| compound | space group | theory | polycrystalline Poisson's ratio ν (Hill average) | polycrystalline longitudinal elastic wave velocity v_l [km/s] | S-wave velocity of the polycrystalline material [km/s] | Debye temperature Θ_D from the average sound velocity [K] | measured |
|---|---|---|---|---|---|---|---|
| AlTi3C | Pm-3m | PBEsol | 0.227 | 8.506 | 5.054 | 688.3 | Poisson's ratio 0.25 (powder) |
| ordered Hf0.5Zr0.5Co2 | F-43m | PBEsol | 0.291 | 5.723 | 3.106 | 438.5 | - |